CoMgV4O8 (F-43m), on the lattice of CoMgCr4O8 by AM05 → electronic DOS in a window of about ±0.4 eV centered on the Fermi energy 0.687 states/eV per atom, spin polarisation near the Fermi level -13.15 %, highest spin moment of any atom 2.170 Bohr magnetons
Mo4Se3Te5 (Pm, no. 6), +2% biaxial strain in the (001) plane, other dimensions held by PBE+D3(BJ) → electronic DOS in a window of about ±0.4 eV centered on the Fermi energy 0.364 states/eV per atom, elastic strain energy 10.24 meV per atom, avg. in-plane stress (+ = tension) 3.555 GPa
WPO5 (P4/nmm) by GGA-PBE (remark: doubtful) → electronic DOS in a window of about ±0.4 eV centered on the Fermi energy 0.376 states/eV per atom
Hf2ZrNbO8 (Pmm2, no. 25), +1.5% uniaxial strain along [100], other dimensions held by GGA-PBE (remark: doubtful) → electronic DOS in a window of about ±0.4 eV centered on the Fermi energy 0.258 states/eV per atom
BaHf2W2S6 (P4/mmm) by rSCAN → electronic DOS in a window of about ±0.4 eV centered on the Fermi energy 0.247 states/eV per atom
TiTaHfAl9 (Fmm2, no. 42) by GGA-PBE → electronic DOS in a window of about ±0.4 eV centered on the Fermi energy 0.318 states/eV per atom
W3Mo2Si10 (Fmmm, no. 69) by SCAN → electronic DOS in a window of about ±0.4 eV centered on the Fermi energy 0.091 states/eV per atom
WTiNb2O8 (Pm), +0.5% uniaxial strain along [001] by WC → electronic DOS in a window of about ±0.4 eV centered on the Fermi energy 0.469 states/eV per atom
TaTe2 (P6_3/mmc, no. 194) by PBE+D3(BJ) → electronic DOS in a window of about ±0.4 eV centered on the Fermi energy 0.581 states/eV per atom
W3TaS4Se4 (P3m1, no. 156) by PBE+D3(BJ) (remark: doubtful) → electronic DOS in a window of about ±0.4 eV centered on the Fermi energy 0.195 states/eV per atom
ZrTaC2 (P-3m1, no. 164) by r²SCAN → electronic DOS in a window of about ±0.4 eV centered on the Fermi energy 0.243 states/eV per atom
HfNbTi2O8 (Cm), +1.6% biaxial strain in the (100) plane, other dimensions held by GGA-PBEsol (remark: doubtful) → electronic DOS in a window of about ±0.4 eV centered on the Fermi energy 0.299 states/eV per atom
In4Al2N5P (Cm, no. 8) by GGA-PBEsol → electronic DOS in a window of about ±0.4 eV centered on the Fermi energy 0.061 states/eV per atom
HfNi6Ge3Si3 (P-6m2, no. 187), -2.25% biaxial strain in the (0001) plane, other dimensions held by GGA-PBE → electronic DOS in a window of about ±0.4 eV centered on the Fermi energy 0.559 states/eV per atom
Ta3Nb5N8 (Imm2, no. 44), +2.4% uniaxial strain along [001] by GGA-PBE → electronic DOS in a window of about ±0.4 eV centered on the Fermi energy 0.203 states/eV per atom, elastic strain energy 9.199 meV per atom, σ_uniaxial (tensile > 0) 11.49 GPa
Li2Fe3TeO8 (P63mc), +2.25% biaxial strain in the (0001) plane by r²SCAN → electronic DOS in a window of about ±0.4 eV centered on the Fermi energy 0.250 states/eV per atom, spin polarisation near the Fermi level -99.47 %, highest spin moment of any atom 4.013 Bohr magnetons, elastic strain energy 7.549 meV per atom, avg. in-plane stress (+ = tension) 5.348 GPa
Ti3Nb3C4Si2 (P3m1, no. 156) by GGA-PBEsol → electronic DOS in a window of about ±0.4 eV centered on the Fermi energy 0.397 states/eV per atom
CuO, sheet, on the lattice of SnO by GGA-PBE → electronic DOS in a window of about ±0.4 eV centered on the Fermi energy 0.468 states/eV per atom
Ge7SiC8 (P3m1, no. 156) by rSCAN → electronic DOS in a window of about ±0.4 eV centered on the Fermi energy 0.157 states/eV per atom
CoPt (P6_3/mmc, no. 194), spins alternating (10-10) planes by TPSS → electronic DOS in a window of about ±0.4 eV centered on the Fermi energy 1.400 states/eV per atom, highest spin moment of any atom 1.709 Bohr magnetons; vs lab value: CoPt (P4/mmm): ordered moment 1.7 μB (powder, for Co, neutron diffraction)
PtPdSi2 (Pm) by r²SCAN → electronic DOS in a window of about ±0.4 eV centered on the Fermi energy 0.248 states/eV per atom
WMoGeSi3 (P4mm, no. 99), +3.6% biaxial strain in the (001) plane by GGA-PBE → electronic DOS in a window of about ±0.4 eV centered on the Fermi energy 0.150 states/eV per atom, elastic strain energy 47.10 meV per atom, avg. in-plane stress (+ = tension) 14.06 GPa
CoAgCuAl (I-4m2, no. 119), +1% biaxial strain in the (001) plane by GGA-PBE → electronic DOS in a window of about ±0.4 eV centered on the Fermi energy 0.855 states/eV per atom, highest spin moment of any atom 1.083 Bohr magnetons
Ti4Nb2CN5 (P-3m1, no. 164) by r²SCAN → electronic DOS in a window of about ±0.4 eV centered on the Fermi energy 0.339 states/eV per atom